Calculated properties

crystal, symmetry, system, theory, remark, atomic volume [Å³ per atom], lab value
Y₂AgCd, "P4/mmm, tetragonal", under biaxial strain of +3.6% in the (001) plane, BLYP, -, 27, -
ZrVSb, "I4/mmm, tetragonal", -, PET-MAD-S 1.6 (machine-learned potential), -, 19, -
Zn2In2GaGe, P1, +1.6% biaxial strain in the (001) plane, GGA-PBEsol, -, 20, -
Ruddlesden–Popper Sr₄Cr₃O₁₀, -, under biaxial strain of -0.8% in the (001) plane, GGA-PBEsol, not the ground state, 12, -
RhSn2, Fm-3m, -, GGA-PBEsol, -, 21, RhSn2 (I4/mcm): volume 19.25 Å³/atom (diffraction)
NaSrSb, "P6₃/mmc, hexagonal", uniaxial [1-100] strain of +1%, GGA-PBEsol, -, 31, -
KNi2S2, I4/mmm, -, r2SCAN meta-GGA, -, 18, volume 18.44 Å³/atom (diffraction)
HfFe₄Al₈, "I4/mmm, tetragonal", P = 10 GPa, PET-OMat-S (machine-learned potential), -, 13, -
Nb15Co, Cmmm, -, SevenNet-0 (machine-learned potential), -, 18, -
ordered Ga₀.₂₅Al₀.₇₅N, "R3m, rhombohedral", -, r2SCAN meta-GGA, -, 11, -
AgCu₂Bi₄, "R-3m, rhombohedral", P = 1.5 GPa, GGA-PBEsol, -, 23, -
Y2CoCrO6, R-3, -, GGA-PBEsol, -, 10, -